Task: estimate the DFT-PBEsol result for Se replacing P in ZnGePAs (Cc) (1 in 8) (remark: doubtful).
Answer: substitution energy 0.36 eV

Task: estimate the DFT-PBEsol result for Sc8SnSb5 (I-4).
Answer: density of states within about 0.4 eV of the Fermi level 0.916 states/eV per atom

Task: estimate the DFT-r2SCAN result for a neutral Ge-site vacancy (site 11 of 13) in ordered Sn0.125Ge0.8125Si0.0625 (Cm) (32-atom cell).
Answer: mean outward shift of the defect site's first shell of neighbours -0.261 Å and largest shift of a host atom 0.440 Å

Q: What does TASK give for a (11-20) slab of RbAlSbH (R3m) (13.1 Å film)?
A: The electron affinity is 1.77 eV.

Task: estimate the DFT-PBEsol result for MgAg3ZnGa (P21/m).
Answer: density of states within about 0.4 eV of the Fermi level 0.272 states/eV per atom, shear modulus (Hill average) 32.57 GPa, Young's modulus (Hill average) 87.14 GPa, Poisson's ratio (Hill average) 0.338, longitudinal speed of sound in a polycrystal 4.063 km/s and transverse speed of sound in a polycrystal 2.012 km/s

Task: estimate the r²SCAN+D3(BJ) result for a neutral H vacancy (site 2 of 2) in LiH3O2 (C2/m) (48-atom cell) (remark: doubtful: two programs disagree under rVV10).
Answer: largest spin moment on one atom 0.306 μB

Q: What does PET-OMat-S (machine-learned potential) give for a (100) slab of Zr4CoPt (I422) (13.0 Å film)?
A: The surface energy is 1.63 J/m2.

Task: estimate the SCAN+rVV10 result for Cs4Sb2O5 (Cm).
Answer: mean electron effective mass 1.04 m_e

Task: estimate the rVV10 result for a neutral H-site vacancy in Li2HOCl (P4mm) (40-atom cell, from the pure elements).
Answer: formation energy 2.77 eV

Q: What does MACE-MPA-0 (machine-learned potential) give for a (10-10) slab of BaCu2In (P63/mmc) (7.8 Å film)?
A: The surface energy is 0.71 J/m2.

Q: What does DFT-PBEsol give for AuIn2SnBi (P3m1) (remark: without LO-TO splitting)?
A: The highest zone-center phonon frequency is 135 cm-1.

Task: estimate the MGGAC result for a (110) slab of V3Mo (Fm-3m) (8.5 Å film).
Answer: calculated band gap 0.00 eV

As measured, UTl3 (Pm-3m) has an ordered moment of 1.6 μB (AuCu3 type, for U, 4.2 K, neutron diffraction).
Q: What does r²SCAN+SOC give for AuCu3-type UTl3?
A: The density of states within about 0.4 eV of the Fermi level is 0.613 states/eV per atom, the largest spin moment on one atom is 2.558 μB and the largest orbital moment on one atom, in size is 1.387 μB.

Task: estimate the vdW-DF2 result for neutral interstitial Se in K2SnZrSe4 (P2/m) (32-atom cell).
Answer: calculated gap between filled and empty levels 0.187 eV

Q: What does DFT-PBEsol give for Hf replacing Ti in a sheet of TiS2I2 (1 in 8)?
A: The electron affinity is 5.00 eV.

Q: What does DFT-PBEsol give for the (110) surface of Ti4Ag3 (I4/mmm) (4.1 Å film)?
A: The calculated band gap is 0.00 eV.

Task: estimate the DFT-PBEsol result for Mg6Pd5Sn (Immm) (remark: without LO-TO splitting).
Answer: highest zone-center phonon frequency 303 cm-1

Q: What does MACE-MPA-0 (machine-learned potential) give for SrSc2In3 (P4/mmm) (remark: without LO-TO splitting)?
A: The highest zone-center phonon frequency is 168 cm-1.

Task: estimate the DFT-PBEsol result for K replacing Sr in Ba2SrGe6 (Immm) (1 in 4).
Answer: density of states within about 0.4 eV of the Fermi level 0.304 states/eV per atom

Task: estimate the DFT-r2SCAN result for P replacing N in Ag3NO3Se (R3c) (1 in 4).
Answer: lattice constant a 8.537 Å, lattice constant c 11.77 Å, mean distance from the doped site to its nearest neighbour 2.290 Å and change in volume per atom 3.679 %

Q: What does DFT-PBEsol give for SrCaTi2O6 (I-42m)?
A: The formation energy is -3.27 eV/atom.

Task: estimate the DFT-HSE06 result for Te replacing S in Be2Zn3SSe4 (I-4m2) (1 in 5).
Answer: lattice constant a 3.835 Å, lattice constant c 27.61 Å, mean distance from the doped site to its 4 nearest neighbours 2.444 Å and change in volume per atom 1.701 %

Measurements on Ba2Cu2CoO2S2 (I4/mmm) find an ordered moment of 4.45 μB (for Co, powder neutron diffraction).
Task: estimate the DFT-PBEsol result for Ba2Cu2CoO2S2 (I4/mmm).
Answer: density of states within about 0.4 eV of the Fermi level 0.439 states/eV per atom, spin polarisation near the Fermi level -51.25 % and largest spin moment on one atom 1.661 μB

Task: estimate the DFT-PBEsol result for Ru3Ir (P63/mmc).
Answer: density of states within about 0.2 eV of the Fermi level 0.850 states/eV per atom

Task: estimate the DFT-r2SCAN result for Pb replacing Cu in CuO (P42/mmc) (1 in 16).
Answer: density of states within about 0.4 eV of the Fermi level 0.509 states/eV per atom

Task: estimate the DFT-r2SCAN result for the (001) surface of Ca4In2O (I41/amd) (13.7 Å film).
Answer: surface energy 0.78 J/m2

Q: What does r²SCAN+D3(BJ) give for Bi replacing Sn (site 2 of 2) in ZrNbSn2S8 (Pm) (1 in 8)?
A: The lattice constant a is 6.459 Å, the lattice constant b is 3.621 Å, the lattice constant c is 11.72 Å, the mean distance from the doped site to its 6 nearest neighbours is 2.736 Å and the change in volume per atom is 0.831 %.

Task: estimate the r²SCAN+rVV10 result for Se substituting for S in V2CS2 (R-3m) (1 in 14).
Answer: substitution energy 0.41 eV

Q: What does PET-MAD-S 1.6+D3(BJ) (machine-learned potential) give for Ca5Ga2N4 (Cmce)?
A: The volume is 17.3 Å³/atom.

Q: What does MACE-MPA-0 (machine-learned potential) give for a neutral Zn-site vacancy in Zn3Ga2Se6 (R3) (44-atom cell, from the pure elements)?
A: The formation energy is 2.45 eV.

Q: What does DFT-HSE06 give for the (110) surface of LiAlTe2 (I-42d) (6.7 Å film)?
A: The mean distance to the nearest neighbour is 2.586 Å, the distance between the film's outermost nuclei is 5.132 Å and the shortest distance between two atoms is 2.465 Å.

Q: What does DFT-r2SCAN give for Hf substituting for Sn in La2Sn2O7 (Fd-3m) (1 in 8)?
A: The lattice constant a is 10.73 Å, the mean distance from the doped site to its 6 nearest neighbours is 2.091 Å and the change in volume per atom is 0.183 %.